Computed values

AlN (F-43m, cubic) by r2SCAN -> calculated direct band gap 4.842 eV [experimental value: AlN (F-43m): smallest direct gap = 5.93 eV (film, spectroscopic ellipsometry)]
ScCrO3 (R3c), spins alternating (10-10) planes by PBE+U -> maximum spin magnetic moment on a single atom 2.771 Bohr magnetons [experimental value: ScCrO3 (Pnma): ordered moment = 2.7 μB (for Cr, at 1.5 K, by neutron diffraction, on a powder)]
ordered YTa0.5Nb0.5O4 (C2, monoclinic), (010) in-plane biaxial strain of +0.75% by PBE -> maximum distance from Nb to its first-shell neighbors 1.938 Å, relative change in the (010) interplanar spacing -0.546 %
Ba3P (P63/mcm, hexagonal) by MACE-MPA-0 (machine-learned potential) -> formation energy per atom -0.57 eV per atom
Pd2Ni5 (R-3m), no spin by r2SCAN (remark: doubtful: the average over energy may be far from the value at the Fermi level itself, and can even change the other way) -> density of electronic states g(E) within roughly 0.4 eV on either side of the Fermi level 1.941 states/eV per atom
SbVS4 (P3m1) by vdW-DF-cx -> density of electronic states g(E) within roughly 0.2 eV on either side of the Fermi level 0.507 states/eV per atom, spin polarization around the Fermi energy 43.75 %, maximum spin magnetic moment on a single atom 1.225 Bohr magnetons
ordered W0.5Mo0.5N (P63/mmc, hexagonal), (0001) plane strained biaxially by +1.6%, remaining dimensions unchanged by PET-MAD-S 1.6 (machine-learned potential) -> E_strain 10.76 meV atom⁻¹, average of the two in-plane principal stresses (tension taken as positive) 10.40 GPa
YCd3 (Fm-3m), at 3 GPa by optB88-vdW -> lowest q = 0 optical phonon frequency ν_opt (minus sign if imaginary) 106.7 cm-1
xifengite (Fe5Si3), (0001) in-plane biaxial strain of -1.2% by PBEsol -> cell parameter a 6.538 Å, unit-cell edge length c 4.655 Å, ρ 7.006 g cm⁻³, mean nearest-neighbor separation 2.274 Å, shortest Si–neighbor distance in the first coordination shell 2.260 Å, maximum distance from Si to its first-shell neighbors 2.691 Å [experimental value: unstrained Fe5Si3 (Mn5Si3 type, P63/mcm): a = 6.755, c = 4.717 Å; unstrained Fe5Si3 (P63/mcm): density = 6.474 g/cm³ (X-ray)]
Sb2S3 (R-3m, rhombohedral), (0001) in-plane biaxial strain of +2.4% by PBE+D3(BJ) -> atomic volume 24.1 Å3/atom [experimental value: unstrained Sb2S3 (Pnma): volume = 24.37 Å³/atom (diffraction)]
Ta4Al3C6 (P63/mmc, hexagonal) by r2SCAN (remark: doubtful: it includes the strain energy of another functional's geometry) -> formation energy per atom -0.48 eV per atom
monoclinic ZrO2 (P21/c, monoclinic) by HSEsol -> calculated direct band gap 5.216 eV [experimental value: smallest direct gap = 5.3 eV (monoclinic, electron energy loss spectroscopy)]
SnO, nanosheet, -0.5% in-plane biaxial strain by LDA (remark: without LO-TO splitting) -> highest optical phonon frequency at Γ 590 cm-1
ordered Mg0.5Zn0.5F2 (Cmmm, orthorhombic), -1.6% [010] uniaxial strain by PBE -> atomic volume 11.8 Å3/atom
LaScB2Te6 (R-3) by r2SCAN -> ρ 4.982 g cm⁻³, mean nearest-neighbor separation 2.350 Å, cell parameter a 7.068 Å, unit-cell edge length c 22.44 Å, average first-shell bond length around the Te site 2.164 Å
PdCoSi2 (P21/m, monoclinic), +2.25% [100] uniaxial strain by PET-OMAD-S (machine-learned potential) -> atomic volume 13.0 Å3/atom
Pb3Zr2SnO9 (Pm, monoclinic) by PBEsol (remark: doubtful: it relaxed to a cell whose proportions differ from the given one's by over 8%) -> atomic volume 14.3 Å3/atom
HfPbCSn (P3m1) by PBE -> formation energy per atom 0.74 eV per atom
Hg5SeTe4 (R3m) by PBE (remark: doubtful: it includes the strain energy of another functional's geometry) -> formation energy per atom -0.15 eV per atom
Ti2CSn MAX phase by r2SCAN -> density of electronic states g(E) within roughly 0.2 eV on either side of the Fermi level 0.430 states/eV per atom
Sr2CaTi3O9 (P4/mmm, tetragonal), at a pressure of 3 GPa by PBEsol (remark: doubtful) -> mh* (harmonic average over directions) 1.115 mₑ
Ti3Ag (Pm-3m, cubic) by MACE-MPA-0 (machine-learned potential) -> atomic volume 17.1 Å3/atom [experimental value: Ti3Ag (P4/mmm): volume = 17.31 Å³/atom (diffraction)]
Mg2SnSiO6 (R3) by RPBE (remark: doubtful: it includes the strain energy of another functional's geometry) -> formation energy per atom -2.14 eV per atom
Cu2CdSnO4 (P-3m1, trigonal) by PET-OMat-S (machine-learned potential) -> atomic volume 15.1 Å3/atom
RhCo2Al6 (P4/mmm), at 4 GPa by r2SCAN -> density of electronic states g(E) within roughly 0.2 eV on either side of the Fermi level 0.395 states/eV per atom
CsKSnCl6 (F-43m, cubic), -2.4% [001] uniaxial strain by HSE06@PBE -> calculated bandgap 3.81 eV
NaYAsBr (R3m), +2% biaxial strain in the (0001) plane by LDA -> relative change in the (0001) interplanar spacing -1.709 %
GeC (P3m1) by HSEsol -> calculated direct band gap 4.241 eV
Ag6AsPO8 (P23, cubic), at a pressure of 12 GPa by PBEsol -> atomic volume 12.5 Å3/atom
In2TeSe, sheet, -3% biaxial strain in its plane by LDA (remark: doubtful) -> EA 4.33 eV
WGeSi (Cm, monoclinic), +2% [010] uniaxial strain by LDA (remark: doubtful) -> density of electronic states g(E) within roughly 0.2 eV on either side of the Fermi level 0.146 states/eV per atom
AuInTeSe (R3m) by PET-OMAD-S (machine-learned potential) (remark: without LO-TO splitting) -> highest optical phonon frequency at Γ 142 cm-1